Simulation summary

According to PET-OMAD-S (machine-learned potential), TiNi2In (Fm-3m) has a volume of 13.8 Å³/atom.

According to r²SCAN, InGa4P3As2 (I-4m2, #119) (remark: without LO-TO splitting) has a highest zone-center phonon of 368 cm-1.

At the r²SCAN level, TaRhPdAg (Pmmm) (remark: without LO-TO splitting) shows a highest zone-center phonon of 225 cm-1.

According to PET-MAD-S 1.6 (machine-learned potential), BeZnS2 (I-42d, #122) (remark: without LO-TO splitting) has a highest zone-center phonon of 566 cm-1.

According to r²SCAN, CuZnHgBS4 (I-4, #82) has a lattice constant a of 5.384 Å, a lattice constant c of 9.841 Å, a density of 5.455 g/cm³ and a mean distance to the nearest neighbour of 2.114 Å.

According to r²SCAN, SnGe2STe2 (P3m1, #156) has a volume of 27.3 Å³/atom.

At the PET-OMat-S (machine-learned potential) level, CaNiLiGa (R3m, #160) (remark: without LO-TO splitting) shows a highest zone-center phonon of 394 cm-1.

At the r2SCAN+rVV10 level, ScCo2Sn (Fm-3m, #225) (under biaxial strain of +1.5% in the (001) plane) shows a density of states within about 0.2 eV of the Fermi level of 0.476 states/eV per atom, a mean Fermi velocity of 3.939 10⁵ m/s, a spin polarisation near the Fermi level of 12.94 %, a largest spin moment on one atom of 0.912 μB, an energy relative to the unstrained cell of 5.344 meV/atom and a mean in-plane stress, positive in tension of 3.704 GPa. In the lab, unstrained ScCo2Sn (Fm-3m) shows an ordered moment of 0.55 μB (for Co, magnetization at 5 K).

At the PBEsol level, NbGe2 (niobium digermanide) (I4/mmm, #139) shows an elastic constant C13 of 78.57 GPa, an elastic constant C33 of 336.0 GPa, an elastic constant C44 of 157.1 GPa, a Poisson's ratio (Hill average) of 0.184, a longitudinal speed of sound in a polycrystal of 6.234 km/s and a transverse speed of sound in a polycrystal of 3.880 km/s.

At the SevenNet-l3i5 (machine-learned potential) level, Sr2NiCuAs2 (P-6m2, #187) (remark: without LO-TO splitting) shows a highest zone-center phonon of 187 cm-1.

According to HISS, BaIr2Sb2 (I4/mmm, #139) (remark: without LO-TO splitting) has a highest zone-center phonon of 215 cm-1.

According to PBEsol, Al5AsSb4 (R3m) (-1.6% biaxial strain in the (0001) plane) has a volume of 27.4 Å³/atom.

At the SevenNet-l3i5 (machine-learned potential) level, CaRhNiSi2 (I-4m2, #119) (remark: without LO-TO splitting) shows a highest zone-center phonon of 347 cm-1.

At the r²SCAN level, InGaN2 (P3m1) (remark: without LO-TO splitting) shows a highest zone-center phonon of 661 cm-1.

According to SCAN, BaMg2Au (R3m) has a theoretical band gap of 0.00 eV.

According to PBEsol, CsCa4As3 (P4/mmm, #123) has a hole mass (harmonic mean over directions) of 0.386 m_e, an elastic constant C11 of 52.13 GPa, an elastic constant C12 of 13.11 GPa, an elastic constant C13 of 4.12 GPa and an elastic constant C33 of 22.30 GPa.